Compound & Symmetry & expt. & Theory & Result \\
\hline
Al2PAs & P3m1 & - & DFT-PBEsol & a 3.937 Å; unit-cell parameter c 6.468 Å \\
Cs$_2$Na$_2$TeS & P4mm, #99 & - & DFT-PBE & a 5.082 Å; unit-cell parameter c 8.388 Å \\
moganite (SiO$_2$) & C2/c, #15 & SiO2 (phase not stated): density = 2.65 g/cm³ (crystalline) & DFT (r2SCAN) & a 13.81 Å; length of lattice vector b 4.858 Å; unit-cell parameter c 8.723 Å; density 2.629 g/cm^3; average nearest-neighbor distance 1.612 Å; β (conventional cell) 128.9 ° \\
Pd5In3 & Pbam & a = 5.6, b = 11.02, c = 4.239 Å (diffraction, on the paper's own axes) & DFT-PBE & a 5.749 Å; length of lattice vector b 11.32 Å; unit-cell parameter c 4.244 Å \\